Computed values

AuNiIn8 (C222)
functional: DFT-PBEsol
average volume per atom: 23.2 Å^3/atom

ZrSSe (P6_3mc), using the MoSSe cell parameters
functional: optB88-vdW
theoretical band gap Eg: 0.00 eV
measured: ZrSSe (P-3m1): band gap = 1.46 eV (single crystal, n-type, approximate)

CdI2-type SiS2 (P-3m1)
functional: PBE+D3(BJ)
average volume per atom: 17.7 Å^3/atom
measured: SiS2 (I-42d): volume = 21.34 Å³/atom (diffraction)

Cu (Fm-3m)
functional: GFN1-xTB (tight binding)
bulk modulus: 72 GPa
measured: bulk modulus = 137 GPa (fcc, 298 K)

Al2Ge4O11 (P-1), +0.5% uniaxial strain along [010]
functional: HSE06@PBE
theoretical band gap Eg: 4.21 eV

Fe2Si3 (P-4c2), +1.5% biaxial strain parallel to (001)
functional: PET-OMAD-S (machine-learned potential)
average volume per atom: 11.9 Å^3/atom

SrLaSn2O6 (R32)
functional: DFT-PBE
average volume per atom: 14.7 Å^3/atom

RuPt (P4/mmm), -1.6% biaxial strain in the (001) plane
functional: PET-OMAD-S (machine-learned potential)
lowest optical phonon frequency at Γ (imaginary shown as negative): 164.7 1/cm

Ca3ZnSe4 (Pm-3m)
functional: mBJ
reciprocal of the direction-averaged inverse hole effective mass: 0.322 m0

In4GaAs2Sb3 (Cm), -0.75% biaxial strain parallel to (100)
functional: DFT-PBEsol
average volume per atom: 30.5 Å^3/atom

CdCoF4 (Cmmm), spin polarization neglected
functional: rSCAN
remark: doubtful: it includes the strain energy of another functional's geometry
energy difference ΔE relative to the calculation started from ferromagnetic (FM) order: 1815 meV per Co atom

Sn (P6_3/mmc)
functional: DFT-PBE
average volume per atom: 37.3 Å^3/atom
measured: Sn (I41/amd): volume = 27.05 Å³/atom (diffraction)

NiAs-type MoN (P6_3/mmc), at a pressure of 10 GPa
functional: DFT-PBE
lowest optical phonon frequency at Γ (imaginary shown as negative): 158.9 1/cm

TiVGeSi3 (C2)
functional: SevenNet-l3i5 (machine-learned potential)
bulk modulus: 151 GPa

fluorite-type Al2Cu (Fm-3m)
functional: DFT-PBEsol
bulk modulus: 102 GPa
measured: Al2Cu (I4/mcm): bulk modulus = 117 GPa (powder, equation of state fit)

CdZnSn2O6 (R3)
functional: vdW-DF-cx
electron effective mass: 0.15 m0

CaFe2O4 (Cmcm), +2% [001] uniaxial strain, lateral dimensions fixed
functional: SevenNet-0 (machine-learned potential)
E_strain: 3.311 meV/atom
longitudinal stress in uniaxial tension (+) or compression (−): 4.716 GPa

GaB3N2Sb2 (P3m1)
functional: DFT-PBE
remark: doubtful: it includes the strain energy of another functional's geometry
formation energy per atom: 0.52 eV/atom

PbSi3Ge4 (Amm2), applied [001]–[010] shear of +6.75%
functional: TASK
theoretical band gap Eg: 0.00 eV

Hf2Ag (I4/mmm), at a pressure of 1.5 GPa
functional: PET-OMat-S (machine-learned potential)
average volume per atom: 20.5 Å^3/atom

SbB3N4 (Pmm2)
functional: GFN1-xTB (tight binding)
electronic DOS in a window of about ±0.2 eV centered on the Fermi energy: 0.318 states/eV per atom

MnFePtCo5 (Pmmm), +1% uniaxial strain along [010]
functional: DFT-PBE
net magnetic moment μ: 1.77 μ_B/atom

Zr2N2O (P2_1/m), P-1 symmetry prior to optimization
functional: DFT-PBE
total energy with respect to the P21/m structure: 0.00 meV/atom

Hf2ZrCN2 (P-3m1), under uniaxial strain of +1% in the [0001] direction
functional: DFT-PBE
electronic DOS in a window of about ±0.2 eV centered on the Fermi energy: 0.265 states/eV per atom

CaSO4 (F-43m)
functional: WC
average volume per atom: 25.4 Å^3/atom
measured: CaSO4 (Cmcm): volume = 12.73 Å³/atom (diffraction)

InGaS2, free-standing 2D crystal, in-plane εxx = εyy = -1%
functional: MACE-MPA-0 (machine-learned potential)
lowest optical phonon frequency at Γ (imaginary shown as negative): 59.60 1/cm

LiAgB2 (P-6m2), at a pressure of 6 GPa
functional: DFT-PBE
lattice parameter along the a axis: 4.043 Å
unit-cell edge length c: 3.129 Å
crystal density: 5.114 g/cc
mean nearest-neighbour (NN) spacing: 1.950 Å

BaSrTi2O6 (Fm-3m), +1.2% biaxial strain parallel to (001)
functional: DFT-PBEsol
crystal density: 5.574 g/cc
mean nearest-neighbour (NN) spacing: 2.137 Å
d_min(Ba–first shell): 2.791 Å
distance from barium to the furthest atom in its first coordination sphere: 2.818 Å
strain perpendicular to the (001) plane: -0.761 %

L10 NiFe (P4/mmm), -0.5% biaxial strain in the (001) plane
functional: DFT-PBE
electronic DOS in a window of about ±0.2 eV centered on the Fermi energy: 0.639 states/eV per atom
avg. Fermi velocity vF: 4.681 10⁵ m/s
spin polarization P close to the Fermi level: -40.95 %
maximum local spin moment: 2.621 Bohr magnetons
E_strain: 0.475 meV/atom
mean in-plane stress (negative in compression): -1.336 GPa
measured: unstrained Fe0.5Ni0.5 (alloy, Fm-3m): ordered moment = 2.6 μB (for Fe, neutron diffraction and magnetometry)

WMoSe4 (P-6m2), +1% biaxial strain parallel to (0001)
functional: HSE06@PBE
theoretical band gap Eg: 1.29 eV
measured: Mo0.5W0.5Se2 (monolayer, P63/mmc): optical gap = 1.65 eV (monolayer, 12 K, photoluminescence)

IrCo (R-3m), +3.6% uniaxial strain along [11-20], other dimensions held
functional: DFT (LDA)
electronic DOS in a window of about ±0.4 eV centered on the Fermi energy: 1.329 states/eV per atom
maximum local spin moment: 1.403 Bohr magnetons
longitudinal stress in uniaxial tension (+) or compression (−): 19.27 GPa

Sr3ReH7 (P6_3/mmc), under uniaxial strain of -1.5% in the [0001] direction
functional: MACE-MPA-0 (machine-learned potential)
average volume per atom: 15.3 Å^3/atom